How well do first-principles methods describe NbFeSb (F-43m)?

Lattice constant a
- calculated, GGA-PBEsol: 5.888 Å
- calculated, DFT-LDA: 5.846 Å
- calculated, LAK: 6.002 Å
- calculated, HSE: 5.88 Å
- calculated, revPBE: 5.984 Å
- calculated, revPBE+D3: 5.866 Å
- calculated, GGA-PBE: 5.956 Å
- calculated, BEEF-vdW: 5.975 Å
- calculated, vdW-DF3-opt2: 5.922 Å
- calculated, RPBE: 5.994 Å
- calculated, PBE0: 5.88 Å
- calculated, r²SCAN: 5.924 Å
- calculated, AM05: 5.879 Å
- calculated, HSE06+D3: 5.803 Å
- expt.: 5.95 Å (half-Heusler, ceramic)
- expt.: 5.949 Å (polycrystal, 95.1% dense, X-ray diffraction)
- expt.: 5.953 Å (polycrystal, X-ray diffraction)
- expt.: 5.956 Å (300 K, powder XRD)

Band gap
- calculated, GW (G0W0@PBEsol): 0.36 eV
- calculated, revTPSS: 0.58 eV
- calculated, GW (G0W0@PBE): 0.32 eV
- calculated, vdW-DF-cx: 0.55 eV
- calculated, DFT-LDA: 0.51 eV
- calculated, GW (G0W0@LDA): 0.30 eV
- calculated, GW (G0W0@HSE06): 0.40 eV
- calculated, vdW-DF2: 0.55 eV
- calculated, vdW-DF3-opt2: 0.55 eV
- calculated, GGA-PBE: 0.53 eV
- calculated, r²SCAN: 0.74 eV
- calculated, PBE0: 1.95 eV
- calculated, TASK: 0.85 eV
- calculated, HSE: 1.26 eV
- expt.: 0.41 eV (room-temperature FTIR reflectance)

Mean speed of sound
- calculated, r²SCAN: 3.58 km/s
- expt.: 3.473 km/s (polycrystal, 300 K, ultrasonic pulse-echo)